DFT results

We ran HISS on YSI in Pmmn and found that its calculated band gap is 4.1 eV. We ran HSEsol on a 2D slab of ordered W0.5Mo0.5SSe in C2/m (1 layer) and found that its calculated band gap is 2.2 eV. When W0.5Mo0.5SSe (alloy, P63/mmc) is measured, the optical gap is 1.74 eV (nanostructure, UV-Vis absorbance). When Ca4PbTe5 in I4/mmm is calculated with HISS, the calculated band gap is 1.9 eV. When Cd4ZnS4Se in Imm2 is calculated with DFT (LDA), the calculated band gap is 0.7 eV. When TeSe2 in C2 is calculated with r²SCAN+D3(BJ), the calculated band gap is 0.8 eV. When Hf6In2N in Fm-3m is calculated with rMS-RPBEl, the calculated band gap is 0.0 eV. We ran DFT (LDA) on FePt2Zn in P4/mmm and found that its calculated band gap is 0.0 eV. When the (001) surface of Mn6Co5Pt in Immm (12.1 Å film) is calculated with HISS, the calculated band gap is 0.0 eV. When the (001) surface of BaMgAg in Pnma (9.0 Å film) is calculated with HSE12s, the calculated band gap is 0.0 eV. We ran DFT-PBEsol on a (110) film of CaLaPdAu (about 10 Å thick, with Ni for the outermost Au) and found that its calculated band gap is 0.0 eV. We ran DFT (r2SCAN) on a (10-10)-oriented surface of Sc4CoPd2Zn in R-3m (4.0 Å film) and found that its calculated band gap is 0.0 eV. We ran DFT (LDA) on Ag2HgSiSe3Te in Cm and found that its calculated band gap is 0.0 eV.